Task: estimate the GGA-PBEsol result for CuAu-ordered GaAlAs₂ (P4̄m2, tetragonal).
Answer: bulk modulus K 71 GPa

Measurements on GaP (F-43m) at ambient pressure find a volume of 20.24 Å³/atom (diffraction).
Task: estimate the RPBE result for zinc-blende GaP (at 1 gigapascals).
Answer: V/N 21.5 Å³ per atom

Q: What does PET-OMAD-S (machine-learned potential) give for strontium tungsten selenide (SrWSe₄) (I4₁/a, tetragonal)?
A: The modulus of rigidity (Hill average) is 9.29 GPa, the VRH Young's modulus is 25.45 GPa, the elastic tensor component C11 is 49.98 GPa, the elastic tensor component C12 is 25.64 GPa, the elastic tensor component C13 is 25.70 GPa and the elastic tensor component C33 is 40.00 GPa.

Measurements on NbN (phase not stated) find a density of 8.4 g/cm³ (298 K).
Q: What does GGA-PBEsol give for niobium nitride (NbN) (P6̄2m, hexagonal)?
A: The density ρ is 7.892 g/cm3, the mean distance to the closest neighbouring atom is 2.075 Å, the unit-cell edge length a is 5.193 Å, the c-axis lattice parameter is 2.889 Å and the average distance from the Nb site to its first coordination shell is 2.132 Å.

Measurements on MgBe2N2 (P-3m1) at ambient pressure find a volume of 7.70 Å³/atom (diffraction).
Task: estimate the PET-MAD-S 1.6 (machine-learned potential) result for magnesium beryllium nitride (MgBe₂N₂) (P3̄m1, trigonal) (at 3 gigapascals).
Answer: V/N 7.4 Å³ per atom

Q: What does GGA-PBEsol give for CuWMoAl intermetallic (F4̄3m, cubic)?
A: The theoretical band-gap energy is 0.00 eV.

Task: estimate the r²SCAN result for RhCuAl₂ intermetallic (P3m1, trigonal).
Answer: bulk modulus K 139 GPa

Measurements on AlAs (F-43m) find a longitudinal speed of sound of 5.7 km/s (approximate, derived from GaAs/AlAs superlattice line frequencies with elastic model, along growth axis, Raman folded acoustic phonons) and a Debye temperature of 400 K (sphalerite).
Task: estimate the GGA-PBEsol result for B3 AlAs.
Answer: polycrystalline longitudinal sound velocity 5.817 km/s, S-wave velocity of the polycrystalline material 3.267 km/s and Debye temperature derived from elastic moduli 381.1 K

As measured, Os (P63/mmc) at ambient pressure has a Debye temperature of 500 K (low-temperature value).
Q: What does GGA-PBEsol give for hexagonal close-packed Os (at 1.5 gigapascals)?
A: The Debye temperature derived from elastic moduli is 486.9 K.

Q: What does EAM (force field) give for TiW₂ intermetallic (P3̄m1, trigonal)?
A: The V/N is 16.6 Å³ per atom.

Task: estimate the GGA-PBE result for alpha-Ti (P63/mmc).
Answer: density of electronic states g(E) within roughly 0.2 eV on either side of the Fermi level 1.093 states/eV per atom and avg. Fermi velocity v_F 2.715 10⁵ m/s

Q: What does GGA-PBEsol give for TaP (I41md) (at 2 GPa)?
A: The elastic tensor component C44 is 119.1 GPa, the ν_H is 0.270, the polycrystalline longitudinal sound velocity is 5.853 km/s, the S-wave velocity of the polycrystalline material is 3.285 km/s and the Debye temperature derived from elastic moduli is 438.1 K.

Task: estimate the GFN1-xTB (tight binding) result for graphite (C) (P6₃/mmc, hexagonal) (uniaxially strained by -1.5% along [112̄0]).
Answer: E_strained − E_unstrained 6.461 meV atom⁻¹ and tension-positive uniaxial stress -16.41 GPa

Q: What does r²SCAN give for NiAs-type IrSn?
A: The product of resistivity and electron mean free path in the ab plane is 10.01 10⁻¹⁶ Ω m² and the ρ_0λ along c is 14.68 10⁻¹⁶ Ω m².

Measurements on unstrained AlN (P63mc) find a band gap of 6.1 eV.
Task: estimate the LDA (VWN) result for wurtzite AlN (P63mc) (+0.75% uniaxial strain along [11-20]).
Answer: theoretical band-gap energy 4.14 eV

Q: What does r²SCAN give for MoGeSi (I4mm)?
A: The density of electronic states g(E) within roughly 0.2 eV on either side of the Fermi level is 0.083 states/eV per atom.

Task: estimate the PET-OMat-S (machine-learned potential) result for MgPb3Se4 (Pm-3m) (remark: doubtful: the cell and its end members may not have kept one structure).
Answer: energy relative to the composition-weighted average of PbSe and MgSe in their Fm3̄m forms 85.08 meV atom⁻¹

As measured, GaN (P63mc) has a = 3.189, c = 5.186 Å (hexagonal) and a density of 6.095 g/cm³ (wurtzite, 300 K).
Q: What does GGA-PBEsol give for wurtzite GaN (P63mc)?
A: The unit-cell edge length a is 3.183 Å, the c-axis lattice parameter is 5.185 Å, the density ρ is 6.113 g/cm3, the mean distance to the closest neighbouring atom is 1.946 Å, the shortest center-to-vertex distance in the N coordination polyhedron is 1.946 Å and the longest center-to-vertex distance in the N coordination polyhedron is 1.953 Å.

In the lab, CuInO2 (R-3m) shows a volume of 13.60 Å³/atom (diffraction).
Q: What does PET-OMat-S (machine-learned potential) give for 2H-CuInO2 (P63/mmc)?
A: The V/N is 14.2 Å³ per atom.

Experimentally, unstrained ZnS (P63mc) has an electron mass of 0.28 m_e (experimental value quoted from Madelung's 1992 compilation).
Q: What does PBEsol+D3 give for wurtzite ZnS (P63mc) (-2% biaxial strain in the (0001) plane)?
A: The CBM effective mass is 0.18 m_0.

Experiment gives Nb3Ir (Pm-3n) a volume of 16.89 Å³/atom (diffraction).
Q: What does r²SCAN give for A15 Nb₃Ir?
A: The V/N is 17.1 Å³ per atom.

Q: What does PET-OMAD-S (machine-learned potential) give for sodium tin nitride (NaSnN) (P6₃mc, hexagonal)?
A: The bulk modulus K is 56 GPa.

Q: What does LDA give for antifluorite Li₂S?
A: The directionally averaged hole effective mass (harmonic mean) is 0.699 m_0.

Q: What does PET-OMAD-S (machine-learned potential) give for VW3N4 (P-6m2)?
A: The bulk modulus K is 351 GPa.